DFT (PBE) predicts that rhombohedral cesium tribromogermanate (space group #160) has a unit-cell edge length a of 8.045 Å, a c of 10.39 Å, a volumetric mass density of 3.810 g cm⁻³, a mean nearest-neighbour (NN) spacing of 2.858 Å, a minimum first-shell distance around Ge of 2.565 Å and a longest Ge bond length in the first coordination shell of 2.565 Å. In the lab, it shows a = 7.899, c = 9.998 Å (powder X-ray diffraction). HSE06@PBE gives high quartz (silicon(IV) oxide) (sheared by +3.6% between the [0001] and [11-20] axes) a calculated smallest valence-to-conduction band gap at the same k-point of 7.618 eV. In the lab, unstrained SiO2 (P42/mnm) shows an optical gap of 8.75 eV (single crystal, 290 K, optical absorption threshold). PET-MAD-S 1.6 (machine-learned potential) predicts that HfZrCN (space group #156) (remark: without LO-TO splitting) has a top zone-centre optical mode of 689 1/cm. DFT-LDA gives ZrWSn2S4 (space group P-6m2) (+1.5% biaxial strain in the (0001) plane) a DOS within ~0.2 eV of E_F of 0.334 states/eV per atom. LAK gives PbBiFeTiO6 (space group Imm2) (-0.5% biaxial strain in the (100) plane) a highest spin magnetic moment among all atomic sites of 4.059 Bohr magnetons. DFT (PBE) gives La2ScAlO6 (space group #187) an average volume per atom of 14.7 A^3/atom. vdW-DF-cx predicts that TiSiO4 (space group P21/c) has an average volume per atom of 9.2 A^3/atom. DFT-LDA predicts that CuIn2GeO6 (space group #187) (remark: doubtful) has a DOS within ~0.2 eV of E_F of 0.140 states/eV per atom and a spin polarization near the Fermi level of 23.48 %. optB88-vdW predicts that TaNb4CN4 (space group #38) (sheared by +2.25% between the [010] and [100] axes) has a DOS within ~0.2 eV of E_F of 0.326 states/eV per atom. PBE+D3 predicts that SrCuSb (space group #216) (remark: doubtful) has a G_Hill of 18.85 GPa, an isotropic Young's modulus in the Voigt–Reuss–Hill (VRH) scheme of 50.80 GPa, a c11 of 115.1 GPa, a c12 of 25.75 GPa, a c44 of 9.64 GPa and a ν (Hill average) of 0.348. Experiment gives SrCuSb (P63/mmc) a shear modulus of 35 GPa (polycrystal, 99% dense, 295 K, sing-around ultrasonics) and a Young's modulus of 85 GPa (polycrystal, 99% dense, 295 K, sing-around ultrasonics). DFT (PBEsol) gives TaSi (space group Cmmm) a DOS within ~0.2 eV of E_F of 0.417 states/eV per atom. DFT (PBEsol) predicts that NbMo (space group Cmm2) has a DOS within ~0.2 eV of E_F of 0.645 states/eV per atom. rigid-ion Morse (force field) predicts that MgZn4O5 (space group #82) ((001) in-plane biaxial strain of +2%) has an average volume per atom of 11.8 A^3/atom. DFT (PBEsol) gives V3Se4 (space group #12) ((001) in-plane biaxial strain of -1%) an average volume per atom of 16.9 A^3/atom. Experiment gives unstrained V3Se4 (C2/m) a volume of 18.24 Å³/atom (diffraction). HSE06@PBE predicts that Pb2BiNbO6 (space group #38) (-3% biaxial strain parallel to (010), zero out-of-plane strain) has a calculated electronic band gap of 2.45 eV. PBE+D3(BJ) predicts that In2Ga2AlSb5 (space group #44) has an average volume per atom of 31.7 A^3/atom. GW (G0W0 from PBE) gives lithium fluoride (at p = 5 GPa) a calculated smallest valence-to-conduction band gap at the same k-point of 14.46 eV. Experiment gives LiF (NaCl structure, Fm-3m) at ambient pressure a band gap of 13.6 eV. r2SCAN meta-GGA gives lithium indium double tungstate (space group #3) a calculated electronic band gap of 3.51 eV. DFT-LDA predicts that PbCd3Se2Te2 (space group #6) has an average electron effective mass of 0.25 m0. PET-OMat-S (machine-learned potential) gives YSc2In3N6 (space group #5) a B_0 of 164 GPa. DFT (PBEsol) gives CGe2Si7 (space group #160) a formation enthalpy of 0.21 eV atom⁻¹. SevenNet-l3i5 (machine-learned potential) predicts that Li2TaNbO6 (space group #146) ((0001) in-plane biaxial strain of -0.75%) has an energy relative to the unstrained structure of 1.202 meV/atom and an average in-plane stress (σ_xx + σ_yy)/2 (tensile > 0) of -2.216 GPa. MACE-MPA-0 (machine-learned potential) predicts that MnFe7B4 (space group Cmm2) has a B_0 of 210 GPa. PET-MAD-S 1.6 (machine-learned potential) gives AgPS2 (space group R-3) (remark: without LO-TO splitting) a top zone-centre optical mode of 469 1/cm. DFT (PBEsol) gives HfZrTi4N6 (space group #12) (uniaxial strain ∥ [001]: +1.6%) a DOS within ~0.4 eV of E_F of 0.373 states/eV per atom, an energy relative to the unstrained structure of 3.296 meV/atom and a uniaxial stress σ (positive in tension) of 6.443 GPa. revPBE gives MgVPCl (space group #123) (lattice parameters set to MgVPBr values) (remark: doubtful) a DOS within ~0.4 eV of E_F of 0.671 states/eV per atom. MACE-MPA-0 (machine-learned potential) gives ZrMoN2 (space group P-6m2) (remark: without LO-TO splitting) a top zone-centre optical mode of 471 1/cm. r2SCAN meta-GGA gives beta-Ge3N4 (space group P63/m) an average electronic part of the relative permittivity of 4.808. rev-vdW-DF2 gives a freestanding sheet of TiSnS4 (remark: doubtful) a work function Φ of 6.44 eV. r2SCAN meta-GGA gives TiWCu2 (space group #99) a DOS within ~0.2 eV of E_F of 1.076 states/eV per atom and a Fermi velocity averaged over the Fermi surface of 2.297 10⁵ m/s. DFT (PBE) predicts that yttrium monoaluminate (space group #167) (lattice parameters set to InAlO3 values) has a mean nearest-neighbour (NN) spacing of 1.965 Å and a mean distance d_avg of the 3 nearest atoms from the Y site of 2.229 Å. revTPSS gives Sc3In2N5 (space group I4/mmm) (-3% biaxial strain in the (001) plane) an average volume per atom of 11.6 A^3/atom.